Computed values

Calculations on Rb₂AgCl₃ (Pnma) with DD-r²SCANH with spin-orbit coupling yield a computed E_gap of 6.45 eV.
With DFT (r2SCAN), we obtain for AcAl₂ (P6/mmm) a computed E_gap of 0.00 eV.
With hybrid DFT (HSE06), we obtain for β-BaZn₂As₂ a computed E_gap of 0.28 eV. Experiment gives BaZn2As2 (I4/mmm) a band gap of 0.23 eV (tetragonal ThCr2Si2-type (beta), ceramic, four-probe dc conductivity).
Calculations on vacancy-ordered double perovskite K₂PdCl₆ (Fm3̄m) with hybrid DFT (HSE06) yield a computed E_gap of 2.21 eV.
With hybrid DFT (HSE06), we obtain for SmTiO₃Cl (C2/m) (remark: 4f levels left out) a computed E_gap of 4.99 eV.
With GW (G0W0 from r²SCAN), we obtain for BaBe3O4 (P-62c) a computed E_gap of 6.74 eV.
Calculations on CaMg₂S₃ (P3̄m1) with evGW0 yield a computed E_gap of 4.91 eV.
Calculations on Mg₂OsH₆ (Fm3̄m) with evGW0 yield a computed E_gap of 5.03 eV.
Calculations on HoNiBi₂ (P4/nmm) with DFT (r2SCAN) (remark: 4f levels left out) yield a computed E_gap of 0.00 eV.
With hybrid DFT (HSE06), we obtain for K₂Ca(CN₂)₂ (P4̄) a computed E_gap of 3.87 eV.
With r²SCAN+rVV10, we obtain for CsSiN₂H (Immm) a computed E_gap of 2.48 eV.
Calculations on ZrGeSb (P4/nmm) with r²SCAN+rVV10 yield a computed E_gap of 0.00 eV.